Calculated properties

rev-vdW-DF2 predicts that Pb5Ge3O8 (Cm) (-2% biaxial strain in the (010) plane) has a unit-cell edge length a of 4.891 Å, a b of 4.913 Å, a cell length c of 22.86 Å, a ρ_calc of 8.356 g cm⁻³, a mean NN distance of 2.108 Å and a d_min(Ge–first shell) of 1.893 Å.
PBEsol gives ordered TiGa0.75Al0.25 (Pmmm) a unit-cell edge length a of 2.782 Å, a b of 5.548 Å, a cell length c of 7.903 Å, a ρ_calc of 5.821 g cm⁻³ and a mean NN distance of 2.768 Å.
PBE predicts that Zn4Sn2SiGeO12 (R3) (at 10 GPa) has a unit-cell edge length a of 5.101 Å, a cell length c of 26.61 Å, a ρ_calc of 6.577 g cm⁻³, a mean NN distance of 1.894 Å, a d_min(Zn–first shell) of 1.954 Å and a longest Zn–neighbour distance in the first coordination sphere of 1.992 Å.
PBE predicts that CsScSeTe (Pmm2) has a unit-cell edge length a of 4.412 Å, a b of 4.712 Å, a cell length c of 8.536 Å, a ρ_calc of 3.597 g cm⁻³ and a mean NN distance of 2.885 Å.
r²SCAN predicts that Ca3SiS (P3m1) has a unit-cell edge length a of 4.631 Å, a cell length c of 7.658 Å, a ρ_calc of 2.106 g cm⁻³ and a mean NN distance of 2.887 Å.
PBE gives Ti2Fe4InAs (R-3m) a unit-cell edge length a of 4.185 Å, a cell length c of 20.47 Å, a ρ_calc of 8.162 g cm⁻³ and a mean NN distance of 2.458 Å.
PBEsol predicts that Al4AsSb3 (R3m) has a unit-cell edge length a of 4.271 Å, a cell length c of 41.86 Å, a ρ_calc of 4.130 g cm⁻³, a mean NN distance of 2.585 Å, a d_min(Al–first shell) of 2.467 Å and a longest Al–neighbour distance in the first coordination sphere of 2.663 Å.
r²SCAN predicts that SbAs (R3m) has a unit-cell edge length a of 4.068 Å, a cell length c of 11.08 Å, a ρ_calc of 6.168 g cm⁻³, a mean NN distance of 2.729 Å, a d_min(As–first shell) of 2.729 Å and a longest As–neighbour distance in the first coordination sphere of 2.729 Å. Experiment gives SbAs (R3m) a = 4.066, c = 10.889 Å (single crystal, 295 K, single-crystal X-ray diffraction). Experiment gives SbAs (allemontite, R-3m) a density of 6.2 g/cm³.
r²SCAN predicts that K2AgSbBr6 (Fm-3m) (at 4 GPa) has a unit-cell edge length a of 10.71 Å, a ρ_calc of 4.255 g cm⁻³, a mean NN distance of 2.884 Å, a d_min(Ag–first shell) of 2.651 Å, a longest Ag–neighbour distance in the first coordination sphere of 2.651 Å and a relative volume change of -10.82 %.
PBE gives HfZrSnO6 (P3m1) (at 7.5 GPa) a unit-cell edge length a of 3.543 Å, a cell length c of 8.947 Å, a ρ_calc of 8.269 g cm⁻³, a mean NN distance of 2.180 Å, a d_min(Zr–first shell) of 2.182 Å and a longest Zr–neighbour distance in the first coordination sphere of 2.255 Å.
PBEsol gives ZrHfSiO6 (P2) a unit-cell edge length a of 5.700 Å, a b of 6.385 Å, a cell length c of 5.734 Å, a ρ_calc of 3.513 g cm⁻³ and a mean NN distance of 1.767 Å.
PBEsol gives CaAgO2 (Cmme) (+1.2% uniaxial strain along [001]) a unit-cell edge length a of 6.793 Å, a b of 9.027 Å, a cell length c of 3.434 Å, a ρ_calc of 5.676 g cm⁻³, a mean NN distance of 2.188 Å and a d_min(Ag–first shell) of 2.093 Å.
PBE predicts that MnFe2Ni9 (P-3m1) (+4.5% biaxial strain in the (0001) plane) has a unit-cell edge length a of 5.248 Å, a cell length c of 6.001 Å, a ρ_calc of 8.060 g cm⁻³, a mean NN distance of 2.497 Å, a d_min(Fe–first shell) of 2.496 Å and a longest Fe–neighbour distance in the first coordination sphere of 2.624 Å.
rVV10 gives GeSi3C3Sn (P3m1) a unit-cell edge length a of 3.114 Å, a cell length c of 13.98 Å, a ρ_calc of 4.407 g cm⁻³ and a mean NN distance of 2.026 Å.
PBE gives NbP (I41md) (-3% biaxial strain in the (110) plane) a unit-cell edge length a of 3.316 Å, a cell length c of 11.09 Å, a ρ_calc of 6.753 g cm⁻³, a mean NN distance of 2.465 Å, a d_min(P–first shell) of 2.465 Å and a longest P–neighbour distance in the first coordination sphere of 2.561 Å. Experiment gives unstrained NbP (I41md) a density of 6.504 g/cm³ (X-ray). Experiment gives unstrained NbP (non-centrosymmetric tetragonal, I41md) a = 3.335, c = 11.379 Å (300 K, powder XRD).
PBE+U gives Fe2Mn3O8 (Cmce) a unit-cell edge length a of 6.017 Å, a b of 11.78 Å and a cell length c of 8.208 Å.
r²SCAN gives PbSnF4 (C2221) (+2% biaxial strain in the (010) plane) a unit-cell edge length a of 7.252 Å, a b of 7.208 Å, a cell length c of 8.347 Å, a ρ_calc of 6.118 g cm⁻³, a mean NN distance of 2.201 Å and a d_min(Sn–first shell) of 2.102 Å. Experiment gives unstrained PbSnF4 (tetragonal, P4/nmm) a density of 6.57 g/cm³ (X-ray density).
PBEsol gives In2AlAsSb2 (P3m1) (+0.8% biaxial strain in the (0001) plane) a unit-cell edge length a of 4.449 Å, a cell length c of 10.82 Å, a ρ_calc of 5.148 g cm⁻³, a mean NN distance of 2.691 Å, a d_min(As–first shell) of 2.641 Å and a longest As–neighbour distance in the first coordination sphere of 2.650 Å.
PBE+D3(BJ) predicts that WS2 (P63/mmc) (+0.5% biaxial strain in the (0001) plane) has a unit-cell edge length a of 3.169 Å, a cell length c of 12.11 Å, a ρ_calc of 7.816 g cm⁻³, a mean NN distance of 2.411 Å, a d_min(W–first shell) of 2.411 Å and a longest W–neighbour distance in the first coordination sphere of 2.411 Å. In the lab, unstrained WS2 (2H, P63/mmc) shows a = 3.154 Å. In the lab, unstrained WS2 (P63/mmc) shows a density of 7.73 g/cm³.
LDA gives In2Al2NAs3 (Pm) (-1.2% uniaxial strain along [100]) a unit-cell edge length a of 5.348 Å, a b of 3.818 Å, a cell length c of 8.057 Å, a ρ_calc of 5.273 g cm⁻³, a mean NN distance of 2.247 Å and a d_min(As–first shell) of 2.408 Å.
PBE+U gives LaV5O12 (R-3m) a unit-cell edge length a of 7.159 Å and a cell length c of 15.79 Å.
PBE predicts that Ruddlesden-Popper Sr2ZrO4 (at 4 GPa) has a unit-cell edge length a of 4.108 Å, a cell length c of 12.71 Å, a ρ_calc of 5.119 g cm⁻³ and a mean NN distance of 2.161 Å.
PBE predicts that Zr6Os6FeGa16 (Fm-3m) has a unit-cell edge length a of 12.42 Å.
PBE gives Lu6AuCd (Pm-3) (at 4 GPa) a unit-cell edge length a of 5.788 Å, a ρ_calc of 11.64 g cm⁻³, a mean NN distance of 2.963 Å, a d_min(Lu–first shell) of 2.872 Å, a longest Lu–neighbour distance in the first coordination sphere of 3.544 Å and a relative volume change of -6.267 %.
PBE gives beta-FeB (Pnma) (+1.5% uniaxial strain along [010]) a unit-cell edge length a of 5.367 Å, a b of 2.990 Å, a cell length c of 3.983 Å, a ρ_calc of 6.928 g cm⁻³, a mean NN distance of 1.966 Å and a d_min(B–first shell) of 1.807 Å. Measurements on FeB (Pnma) find a = 5.501, b = 2.948, c = 4.06 Å (powder X-ray diffraction, on the paper's own axes). Measurements on unstrained FeB (Pnma) find a density of 6.75 g/cm³.
PBE gives InAlAsSb (Pmm2) (+3% biaxial strain in the (100) plane) a unit-cell edge length a of 4.283 Å, a b of 4.508 Å, a cell length c of 12.69 Å, a ρ_calc of 4.590 g cm⁻³, a mean NN distance of 2.672 Å and a d_min(As–first shell) of 2.549 Å.
PBEsol predicts that MgMn6Sn6 (P6/mmm) (no spin) has a unit-cell edge length a of 5.236 Å, a cell length c of 8.758 Å, a ρ_calc of 8.514 g cm⁻³ and a mean NN distance of 2.669 Å. When MgMn6Sn6 (P6/mmm) is measured, a = 5.524, c = 9.037 Å (single crystal, XRD).
PBE gives WMo (Cmmm) (-2.4% biaxial strain in the (001) plane) a unit-cell edge length a of 3.099 Å, a b of 4.393 Å, a cell length c of 4.576 Å, a ρ_calc of 14.92 g cm⁻³, a mean NN distance of 2.688 Å and a d_min(Mo–first shell) of 2.688 Å.
PBE+D3(BJ) predicts that W3MoSe2Te6 (Pm) (+1% biaxial strain in the (001) plane) has a unit-cell edge length a of 6.307 Å, a b of 3.440 Å, a cell length c of 13.11 Å, a ρ_calc of 9.174 g cm⁻³, a mean NN distance of 2.648 Å and a d_min(Te–first shell) of 2.686 Å.
rev-vdW-DF2 predicts that ordered GeS0.5Se0.5 (P21/m) has a unit-cell edge length a of 4.356 Å, a b of 3.789 Å, a cell length c of 10.75 Å, a ρ_calc of 4.797 g cm⁻³, a mean NN distance of 2.495 Å and a β (conventional cell) of 90.63 degrees.
PBEsol predicts that PbSnNCl (R3m) has a unit-cell edge length a of 3.591 Å, a cell length c of 22.52 Å, a ρ_calc of 7.439 g cm⁻³ and a mean NN distance of 2.595 Å.
PBEsol gives Ba3SrZr2Sn2O12 (I4mm) a unit-cell edge length a of 5.868 Å, a cell length c of 16.46 Å, a ρ_calc of 6.513 g cm⁻³ and a mean NN distance of 2.223 Å.